DFT results

With PBEsol, we obtain for cobalt digermanide (CoGe2) (I4/mcm) a density of states N(E) averaged over approximately EF ± 0.4 eV of 0.455 states/eV per atom, a Drude plasma energy ħω_p averaged over directions of 4.866 eV, an unscreened plasma energy in the basal plane of 5.238 eV, an unscreened plasma frequency along c of 4.021 eV, a ρ0λ averaged over transport directions of 12.22 10⁻¹⁶ Ω m² and a resistivity–mean free path product in the basal plane of 10.87 10⁻¹⁶ Ω m².
Calculations on ScAgGa (Imm2) with HSE03 yield a density of states N(E) averaged over approximately EF ± 0.4 eV of 0.411 states/eV per atom.
Calculations on Zr2Zn2Al3In (Fmmm) with HSE06 yield a density of states N(E) averaged over approximately EF ± 0.4 eV of 0.212 states/eV per atom, a Voigt–Reuss–Hill shear modulus of 76.85 GPa, an E_Hill of 185.4 GPa, a highest Γ-point phonon frequency of the simulation cell of 326.3 1/cm, a mixing energy relative to ZrZnAl2 and ZrZnIn2 in the P4/mmm structure of 24.42 meV/atom and an isotropic Poisson ratio (VRH) of 0.206.
With r2SCAN, we obtain for Mg4Au4Cd3Ga (P-43m) (remark: doubtful) a density of states N(E) averaged over approximately EF ± 0.4 eV of 0.422 states/eV per atom.
Calculations on Ta3GaC2 (P63/mmc) with vdW-DF-cx yield a density of states N(E) averaged over approximately EF ± 0.4 eV of 0.223 states/eV per atom.
Calculations on Ba3Sc2ZrO9 (P-3m1) (+3% biaxial strain in the (11-20) plane) with HSEsol+SOC yield a density of states N(E) averaged over approximately EF ± 0.4 eV of 0.565 states/eV per atom, a strain energy Es of 19.15 meV/atom and an average in-plane stress (tensile positive) of 6.707 GPa.
Calculations on Ca2NiRh (Immm) with WC yield a density of states N(E) averaged over approximately EF ± 0.4 eV of 0.571 states/eV per atom.
Calculations on Ir2Co4AlGa5 (I4/mmm) with WC yield a density of states N(E) averaged over approximately EF ± 0.4 eV of 0.462 states/eV per atom, a near-EF spin polarization of 12.47 % and a maximum spin magnetic moment on a single atom of 0.293 μB.
With PBEsol, we obtain for CsCl-type nickel monoaluminide a density of states N(E) averaged over approximately EF ± 0.4 eV of 0.440 states/eV per atom, a Voigt–Reuss–Hill shear modulus of 80.68 GPa, an E_Hill of 209.6 GPa, a C11 of 227.3 GPa, a C12 of 146.6 GPa and a C44 of 127.8 GPa. As measured, NiAl (Pm-3m) has a shear modulus of 71.5 GPa (polycrystal, 295 K), a Young's modulus of 188 GPa (B2, polycrystal, 298 K, stoichiometric), a C11 of 212 GPa (B2, single crystal, 298 K), a C12 of 135.4 GPa (single crystal) and a C44 of 112 GPa (B2, single crystal, 298 K).
Calculations on Y2La4Pd3Pt3 (I4/mmm) with PBEsol yield a density of states N(E) averaged over approximately EF ± 0.4 eV of 0.767 states/eV per atom, a Voigt–Reuss–Hill shear modulus of 20.62 GPa, an E_Hill of 57.61 GPa, a C11 of 121.1 GPa, a C12 of 75.78 GPa and a C13 of 79.61 GPa.
With r2SCAN, we obtain for Sc2PdZn (Immm) a density of states N(E) averaged over approximately EF ± 0.4 eV of 0.630 states/eV per atom.
Calculations on Sn3PbGe2Si2 (C2) with vdW-DF-C09 yield a density of states N(E) averaged over approximately EF ± 0.4 eV of 0.099 states/eV per atom.
Calculations on C3Si11 (R3m) with r2SCAN yield a density of states N(E) averaged over approximately EF ± 0.4 eV of 0.116 states/eV per atom.
Calculations on Au2SnBi2 (P21/m) with optB88-vdW yield a density of states N(E) averaged over approximately EF ± 0.4 eV of 0.429 states/eV per atom.
Calculations on Hf6NbCr2In3 (Cmmm) with LDA (VWN) yield a density of states N(E) averaged over approximately EF ± 0.4 eV of 0.810 states/eV per atom.
Calculations on Hf3Rh2Cu (P4/mmm) with r2SCAN yield a density of states N(E) averaged over approximately EF ± 0.4 eV of 0.711 states/eV per atom.
Calculations on NiAuSn4 (P4/mmm) with HISS yield a density of states N(E) averaged over approximately EF ± 0.4 eV of 0.337 states/eV per atom.
With HSE06+D3(BJ), we obtain for ZrNb2ReS8 (P3m1) a density of states N(E) averaged over approximately EF ± 0.4 eV of 0.309 states/eV per atom, a near-EF spin polarization of -33.93 % and a maximum spin magnetic moment on a single atom of 0.528 μB.
With r2SCAN, we obtain for NiPdO2 (I4122) a density of states N(E) averaged over approximately EF ± 0.4 eV of 0.366 states/eV per atom, a Voigt–Reuss–Hill shear modulus of 48.27 GPa, an E_Hill of 133.8 GPa, a highest Γ-point phonon frequency of the simulation cell of 648.6 1/cm, a mixing energy relative to PdO and NiO in the P42/mmc structure of 25.62 meV/atom and an isotropic Poisson ratio (VRH) of 0.386.
With PBEsol, we obtain for TiSe2 (Pbcn) (remark: doubtful) a density of states N(E) averaged over approximately EF ± 0.4 eV of 0.414 states/eV per atom.
With LDA, we obtain for HfNbRuN3 (P312) a density of states N(E) averaged over approximately EF ± 0.4 eV of 0.554 states/eV per atom.
Calculations on tellurium (Te) (Fmmm) with rev-vdW-DF2 yield a density of states N(E) averaged over approximately EF ± 0.4 eV of 0.698 states/eV per atom.
Calculations on Ti4PtS5Se5 (P3m1) with LDA yield a density of states N(E) averaged over approximately EF ± 0.4 eV of 0.346 states/eV per atom.
Calculations on TaGe2 (P6222) with HSE12s yield a density of states N(E) averaged over approximately EF ± 0.4 eV of 0.267 states/eV per atom.
With r2SCAN, we obtain for TaNb2As5 (Cmc21) a density of states N(E) averaged over approximately EF ± 0.4 eV of 0.526 states/eV per atom.
With LDA+SOC, we obtain for MgWSe4 (P2/c) a density of states N(E) averaged over approximately EF ± 0.4 eV of 0.341 states/eV per atom.
Calculations on HfSe (P4/nmm) with BEEF-vdW yield a density of states N(E) averaged over approximately EF ± 0.4 eV of 0.558 states/eV per atom.
Calculations on Zr2GaC (C2/m) with HSE06 yield a density of states N(E) averaged over approximately EF ± 0.4 eV of 0.274 states/eV per atom.
With PBEsol, we obtain for K3HfZr2Te6 (Cm) (remark: doubtful: it relaxed to a cell whose proportions differ from the given one's by over 8%) a density of states N(E) averaged over approximately EF ± 0.4 eV of 0.475 states/eV per atom, a Voigt–Reuss–Hill shear modulus of 20.93 GPa, an E_Hill of 53.05 GPa, a highest Γ-point phonon frequency of the simulation cell of 216.3 1/cm, a mixing energy relative to KZrTe2 and KHfTe2 in the R3m structure of -1.581 meV/atom and an isotropic Poisson ratio (VRH) of 0.267.
Calculations on Sr2CaFe3Si6 (C2/m) with vdW-DF3-opt2 yield a density of states N(E) averaged over approximately EF ± 0.4 eV of 0.710 states/eV per atom.
With PBEsol, we obtain for Zr3V3C2N4 (P3m1) a density of states N(E) averaged over approximately EF ± 0.4 eV of 0.509 states/eV per atom.
Calculations on NbV2 (Fd-3m) with PBEsol yield a density of states N(E) averaged over approximately EF ± 0.4 eV of 1.264 states/eV per atom, a Voigt–Reuss–Hill shear modulus of 28.73 GPa, an E_Hill of 82.23 GPa, a C11 of 236.0 GPa, a C12 of 181.0 GPa and a C44 of 29.56 GPa.